DFT results

compound & symmetry & system & functional & remark & E$_{form}$ [eV/atom] & lab value \\
\hline
TaWMo$_2$N$_4$ & P3m1 & - & PET-OMat-S (machine-learned potential) & - & -0.55 & - \\
GeTe & P63mc & - & rev-vdW-DF2 & - & 0.08 & GeTe (R3m): formation enthalpy -49.6 kJ/mol (at 298 K) \\
CdCr$_2$P$_2$O$_{10}$ & Fddd & - & PBE+U & - & -2.28 & - \\
hafnium titanate (HfTiO$_4$) & Pmmn & - & r2SCAN+rVV10 & - & -3.50 & HfTiO4 (orthorhombic alpha-PbO2 type, disordered, Pbcn): formation enthalpy -2034 kJ/mol, or -3.513 eV/atom (powder, 298 K, oxide-melt solution calorimetry with tabulated oxide enthalpies) \\
orthorhombic cobalt diantimonide & - & - & PBE & - & -0.03 & CoSb2 (P21/c): formation enthalpy -54 kJ/mol (298 K) \\
TiV$_2$AlC$_2$ & P6$_3$/mmc & - & PBE & - & -0.62 & - \\
SnSi3C2Ge2 & Cmm2 & - & PET-OMAD-S (machine-learned potential) & - & 0.36 & - \\
MnNbO$_4$ & Cmmm & - & r2SCAN & not the ground state; doubtful: it includes the strain energy of another functional's geometry & -2.59 & - \\
TaVMoO$_8$ & P1 & P1 site ordering, fraction of unlike pairs = 100% & r2SCAN+rVV10 & - & -2.51 & - \\
In$_3$NP$_2$ & P3m1 & - & WC & doubtful: it includes the strain energy of another functional's geometry & 0.02 & - \\
HfZr3S8 & Cmmm & - & PBEsol & - & -1.34 & - \\
BiAs & F-43m & - & r2SCAN+D3(BJ) & doubtful: it includes the strain energy of another functional's geometry & 0.31 & - \\
GaAlNSb & P3m1 & - & vdW-DF-cx & - & -0.20 & - \\
PbSnI$_4$ & R$\bar{3}$m & - & LDA & - & -1.03 & - \\
AgGaSeS & I2$_1$2$_1$2$_1$ & - & PBEsol+D3 & doubtful: it includes the strain energy of another functional's geometry & -0.49 & - \\
Si$_3$GeN$_4$SeO & P1 & P1 site ordering, fraction of unlike pairs = 38% & RPBE & doubtful: it includes the strain energy of another functional's geometry & -0.84 & - \\
Ti$_2$V$_2$Si$_3$Pd & Pmmm & - & r2SCAN & - & -0.48 & - \\
ZnSnO$_2$ & P4/nmm & - & PBE & - & -1.19 & - \\
In$_7$BAs$_8$ & Pmm2 & - & PBEsol & - & -0.06 & - \\
Zn$_4$SSe$_2$Te & Cm & - & PBEsol & - & -0.61 & - \\
NbSnS$_4$ & P$\bar{6}$m2 & - & PBE+D3(BJ) & - & -0.67 & - \\
MoReS$_4$ & P$\bar{6}$m2 & - & PBE & doubtful: it includes the strain energy of another functional's geometry & -0.58 & - \\
PdNi$_3$GeSi$_3$ & Pm & - & SCAN & doubtful: it includes the strain energy of another functional's geometry & -0.46 & - \\
KEuPd$_5$Cu$_5$ & Cmm2 & - & PET-OMat-S (machine-learned potential) & - & -0.21 & - \\
InGaAlP3 & P3m1 & started as P3m1 (form 1) & PBE & - & -0.40 & - \\
TiMoHf$_2$ & Fm$\bar{3}$m & - & revPBE & doubtful & 0.06 & - \\
AuMnSn & F$\bar{4}$3m & - & PET-OMat-S (machine-learned potential) & - & -0.08 & - \\
InBNSb & R3m & - & PET-MAD-S 1.6 (machine-learned potential) & - & 0.01 & - \\
FeCo$_3$Pt$_2$ & P3m1 & - & LDA & doubtful: it includes the strain energy of another functional's geometry & 0.09 & - \\
HfGeSi2O8 & I-4m2 & - & LAK & doubtful: it includes the strain energy of another functional's geometry & -2.77 & - \\
Hf$_2$VN$_3$ & Immm & ferromagnetic order & r2SCAN & doubtful: it includes the strain energy of another functional's geometry & -1.70 & - \\
SnZn$_4$SeTe$_4$ & R3m & - & PET-OMAD-S (machine-learned potential) & - & -0.21 & - \\